DFT results

Task: estimate the DFT (PBEsol) result for CaPt$_{2}$AlSi (space group P4/nmm, tetragonal).
Answer: elastic constant C$_{44}$ 55.71 GPa, ν$_{VRH}$ 0.429 and longitudinal sound speed in the polycrystalline material 4.082 km s⁻¹

Q: What does PET-OMAD-S (machine-learned potential) give for VN (space group I4$_{1}$md, tetragonal)?
A: The elastic constant C$_{44}$ is 235.1 GPa, the ν$_{VRH}$ is 0.176, the longitudinal sound speed in the polycrystalline material is 10.06 km s⁻¹, the polycrystalline transverse sound velocity is 6.309 km s⁻¹ and the Debye temperature (elastic) is 1021 K.
Measurements on VN (Fm-3m) find a Poisson's ratio of 0.256 (film, VRH average of measured elastic constants). Measurements on VN (NaCl type, Fm-3m) find a Debye temperature of 527 K (298 K, diffraction, X-ray Debye-Waller factors).

Q: What does MACE-MPA-0 (machine-learned potential) give for MnHgSSe (space group P3m1) (remark: not the ground state)?
A: The elastic constant C$_{44}$ is 9.07 GPa, the ν$_{VRH}$ is 0.389, the longitudinal sound speed in the polycrystalline material is 3.175 km s⁻¹, the polycrystalline transverse sound velocity is 1.352 km s⁻¹ and the Debye temperature (elastic) is 152.2 K.

Q: What does SevenNet-l3i5 (machine-learned potential) give for Sc$_{5}$RhZn$_{4}$ (space group P4/mmm, tetragonal)?
A: The elastic constant C$_{44}$ is 33.54 GPa, the ν$_{VRH}$ is 0.353, the longitudinal sound speed in the polycrystalline material is 4.648 km s⁻¹, the polycrystalline transverse sound velocity is 2.214 km s⁻¹ and the Debye temperature (elastic) is 280.8 K.

Task: estimate the HSEsol result for Heusler Co$_{2}$FeSi.
Answer: elastic constant C$_{44}$ 169.9 GPa, maximum local spin moment 3.293 μB, ν$_{VRH}$ 0.259, longitudinal sound speed in the polycrystalline material 7.362 km s⁻¹, polycrystalline transverse sound velocity 4.196 km s⁻¹ and Debye temperature (elastic) 628.8 K
Measurements on it find an ordered moment of 2.6 μB (L2_1 full Heusler, for Fe, 300 K, XMCD at L2).

Task: estimate the DFT (PBEsol) result for CaLa$_{2}$O$_{4}$ (space group Fd$\bar{3}$m, cubic).
Answer: elastic constant C$_{44}$ 40.14 GPa, ν$_{VRH}$ 0.335, longitudinal sound speed in the polycrystalline material 5.396 km s⁻¹, polycrystalline transverse sound velocity 2.687 km s⁻¹ and Debye temperature (elastic) 341.1 K

Q: What does MACE-MPA-0 (machine-learned potential) give for CrMoPt6 (space group P-6m2)?
A: The elastic constant C$_{44}$ is 65.75 GPa, the ν$_{VRH}$ is 0.331, the longitudinal sound speed in the polycrystalline material is 4.473 km s⁻¹, the polycrystalline transverse sound velocity is 2.250 km s⁻¹ and the Debye temperature (elastic) is 303.7 K.

Q: What does EAM (force field) give for Pt$_{2}$Ni$_{3}$ (space group I4/mmm, tetragonal)?
A: The elastic constant C$_{44}$ is 90.97 GPa, the ν$_{VRH}$ is 0.369, the longitudinal sound speed in the polycrystalline material is 4.197 km s⁻¹, the polycrystalline transverse sound velocity is 1.914 km s⁻¹ and the Debye temperature (elastic) is 279.4 K.

Q: What does MEAM (force field) give for Mn$_{4}$Ni$_{5}$ (space group I4/mmm, tetragonal) (remark: not the ground state)?
A: The elastic constant C$_{44}$ is 79.41 GPa, the ν$_{VRH}$ is 0.334, the longitudinal sound speed in the polycrystalline material is 5.450 km s⁻¹, the polycrystalline transverse sound velocity is 2.721 km s⁻¹ and the Debye temperature (elastic) is 401.3 K.

Q: What does Stillinger-Weber (force field) give for CdZn$_{4}$S$_{2}$Se$_{3}$ (space group R3m, rhombohedral)?
A: The elastic constant C$_{44}$ is 32.43 GPa, the ν$_{VRH}$ is 0.294, the longitudinal sound speed in the polycrystalline material is 4.832 km s⁻¹, the polycrystalline transverse sound velocity is 2.610 km s⁻¹ and the Debye temperature (elastic) is 306.6 K.

Q: What does PET-MAD-S 1.6 (machine-learned potential) give for Na$_{2}$Li$_{2}$CaBi$_{2}$ (space group R$\bar{3}$m, rhombohedral)?
A: The elastic constant C$_{44}$ is 18.46 GPa, the ν$_{VRH}$ is 0.183, the longitudinal sound speed in the polycrystalline material is 3.343 km s⁻¹, the polycrystalline transverse sound velocity is 2.082 km s⁻¹ and the Debye temperature (elastic) is 228.9 K.

Q: What does DFT (PBEsol) give for Ga$_{6}$As$_{5}$Sb (space group P3m1, trigonal) (on the lattice of Al6As5Sb)?
A: The elastic constant C$_{44}$ is 34.88 GPa, the ν$_{VRH}$ is 0.246, the longitudinal sound speed in the polycrystalline material is 4.623 km s⁻¹, the polycrystalline transverse sound velocity is 2.684 km s⁻¹ and the Debye temperature (elastic) is 308.1 K.

Q: What does SevenNet-l3i5 (machine-learned potential) give for YLuAg$_{4}$O$_{8}$ (space group I$\bar{4}$, tetragonal)?
A: The elastic constant C$_{44}$ is 28.41 GPa, the ν$_{VRH}$ is 0.375, the longitudinal sound speed in the polycrystalline material is 4.977 km s⁻¹, the polycrystalline transverse sound velocity is 2.225 km s⁻¹ and the Debye temperature (elastic) is 319.2 K.

Task: estimate the MACE-MPA-0 (machine-learned potential) result for MgCu2TiTe4 (space group I-4).
Answer: elastic constant C$_{44}$ 13.81 GPa, ν$_{VRH}$ 0.386, longitudinal sound speed in the polycrystalline material 3.380 km s⁻¹, polycrystalline transverse sound velocity 1.454 km s⁻¹ and Debye temperature (elastic) 158.0 K

Task: estimate the MACE-MPA-0 (machine-learned potential) result for ZnCoCr$_{3}$AlSe$_{8}$ (space group R3m, rhombohedral) (remark: not the ground state).
Answer: elastic constant C$_{44}$ 25.44 GPa, ν$_{VRH}$ 0.317, longitudinal sound speed in the polycrystalline material 4.423 km s⁻¹, polycrystalline transverse sound velocity 2.290 km s⁻¹ and Debye temperature (elastic) 277.4 K

Q: What does PET-OMAD-S (machine-learned potential) give for SiGe (space group I$\bar{4}$, tetragonal) (on the lattice of SiSn)?
A: The elastic constant C$_{44}$ is 38.90 GPa, the ν$_{VRH}$ is -0.009, the longitudinal sound speed in the polycrystalline material is 4.734 km s⁻¹, the polycrystalline transverse sound velocity is 3.362 km s⁻¹ and the Debye temperature (elastic) is 363.7 K.

Task: estimate the r2SCAN meta-GGA result for MgHg$_{3}$SeTe$_{3}$ (space group P3m1, trigonal).
Answer: elastic constant C$_{44}$ 10.89 GPa, ν$_{VRH}$ 0.358, longitudinal sound speed in the polycrystalline material 2.945 km s⁻¹, polycrystalline transverse sound velocity 1.385 km s⁻¹ and Debye temperature (elastic) 143.8 K

Q: What does DFT-LDA give for CaMg (space group Pm$\bar{3}$m, cubic)?
A: The elastic constant C$_{44}$ is 27.99 GPa, the ν$_{VRH}$ is 0.277, the longitudinal sound speed in the polycrystalline material is 5.127 km s⁻¹, the polycrystalline transverse sound velocity is 2.849 km s⁻¹ and the Debye temperature (elastic) is 308.4 K.

Q: What does DFT-LDA give for MgCuO₂ (space group I4mm, No. 107) (on the lattice of MgSnO2)?
A: The elastic constant C$_{44}$ is -5.73 GPa.

Task: estimate the MACE-MPA-0 (machine-learned potential) result for AsNi$_{2}$GaO$_{6}$ (space group R3, rhombohedral).
Answer: elastic constant C$_{44}$ 67.13 GPa, ν$_{VRH}$ 0.323, longitudinal sound speed in the polycrystalline material 7.146 km s⁻¹, polycrystalline transverse sound velocity 3.654 km s⁻¹ and Debye temperature (elastic) 566.6 K

Task: estimate the EAM (force field) result for MgAu$_{8}$ (space group I4/mmm, tetragonal).
Answer: elastic constant C$_{44}$ 42.55 GPa, ν$_{VRH}$ 0.413, longitudinal sound speed in the polycrystalline material 3.214 km s⁻¹, polycrystalline transverse sound velocity 1.237 km s⁻¹ and Debye temperature (elastic) 161.5 K

Task: estimate the SevenNet-0 (machine-learned potential) result for FeCoAl2 (space group P4/mmm).
Answer: elastic constant C$_{44}$ 121.5 GPa, ν$_{VRH}$ 0.310, longitudinal sound speed in the polycrystalline material 7.166 km s⁻¹, polycrystalline transverse sound velocity 3.762 km s⁻¹ and Debye temperature (elastic) 551.6 K

Task: estimate the PET-MAD-S 1.6 (machine-learned potential) result for K2HgSiTe4 (space group I-42m).
Answer: elastic constant C$_{44}$ 8.44 GPa, ν$_{VRH}$ 0.261, longitudinal sound speed in the polycrystalline material 2.560 km s⁻¹, polycrystalline transverse sound velocity 1.457 km s⁻¹ and Debye temperature (elastic) 149.8 K

Task: estimate the MACE-MPA-0+D3(BJ) (machine-learned potential) result for CsMg$_{4}$SbAs$_{2}$ (space group P4/mmm, tetragonal).
Answer: elastic constant C$_{44}$ 12.70 GPa, ν$_{VRH}$ 0.250, longitudinal sound speed in the polycrystalline material 3.615 km s⁻¹, polycrystalline transverse sound velocity 2.087 km s⁻¹ and Debye temperature (elastic) 227.9 K

Task: estimate the MACE-MPA-0 (machine-learned potential) result for Fe$_{3}$GaSn$_{2}$ (space group P6/mmm, hexagonal) (remark: not the ground state).
Answer: elastic constant C$_{44}$ 49.91 GPa, ν$_{VRH}$ 0.277, longitudinal sound speed in the polycrystalline material 4.841 km s⁻¹, polycrystalline transverse sound velocity 2.691 km s⁻¹ and Debye temperature (elastic) 346.9 K

Task: estimate the PET-OMat-S (machine-learned potential) result for Sc$_{4}$RhCu$_{2}$Ga (space group R$\bar{3}$m, rhombohedral).
Answer: elastic constant C$_{44}$ 38.35 GPa, ν$_{VRH}$ 0.312, longitudinal sound speed in the polycrystalline material 5.124 km s⁻¹, polycrystalline transverse sound velocity 2.676 km s⁻¹ and Debye temperature (elastic) 342.6 K

Task: estimate the PET-OMat-S (machine-learned potential) result for Zr$_{6}$MnSn$_{2}$ (space group P$\bar{6}$2m, hexagonal).
Answer: elastic constant C$_{44}$ 64.63 GPa, ν$_{VRH}$ 0.292, longitudinal sound speed in the polycrystalline material 4.850 km s⁻¹, polycrystalline transverse sound velocity 2.629 km s⁻¹ and Debye temperature (elastic) 313.8 K

Q: What does PET-OMat-S (machine-learned potential) give for CaCePd2As2 (space group P-3m1)?
A: The elastic constant C$_{44}$ is 26.78 GPa, the ν$_{VRH}$ is 0.325, the longitudinal sound speed in the polycrystalline material is 4.112 km s⁻¹, the polycrystalline transverse sound velocity is 2.095 km s⁻¹ and the Debye temperature (elastic) is 252.4 K.

Task: estimate the r2SCAN meta-GGA result for VIr$_{3}$ (space group Pm$\bar{3}$m, cubic) (at 2 GPa).
Answer: elastic constant C$_{44}$ 291.1 GPa, ν$_{VRH}$ 0.224, longitudinal sound speed in the polycrystalline material 5.993 km s⁻¹, polycrystalline transverse sound velocity 3.574 km s⁻¹ and Debye temperature (elastic) 491.7 K

Task: estimate the PET-OMat-S (machine-learned potential) result for PtPd2Ga (space group P4/mmm).
Answer: elastic constant C$_{44}$ 70.49 GPa, ν$_{VRH}$ 0.379, longitudinal sound speed in the polycrystalline material 4.245 km s⁻¹, polycrystalline transverse sound velocity 1.875 km s⁻¹ and Debye temperature (elastic) 254.7 K

Q: What does MACE-MPA-0 (machine-learned potential) give for Eu$_{2}$NiCuAs$_{2}$ (space group P$\bar{6}$m2, hexagonal)?
A: The elastic constant C$_{44}$ is 31.57 GPa, the ν$_{VRH}$ is 0.262, the longitudinal sound speed in the polycrystalline material is 3.902 km s⁻¹, the polycrystalline transverse sound velocity is 2.217 km s⁻¹ and the Debye temperature (elastic) is 266.5 K.

Q: What does PET-OMAD-S (machine-learned potential) give for Sr$_{2}$ZnAg$_{4}$Ga$_{3}$ (space group P$\bar{4}$m2, tetragonal)?
A: The elastic constant C$_{44}$ is 23.97 GPa, the ν$_{VRH}$ is 0.361, the longitudinal sound speed in the polycrystalline material is 3.523 km s⁻¹, the polycrystalline transverse sound velocity is 1.642 km s⁻¹ and the Debye temperature (elastic) is 199.3 K.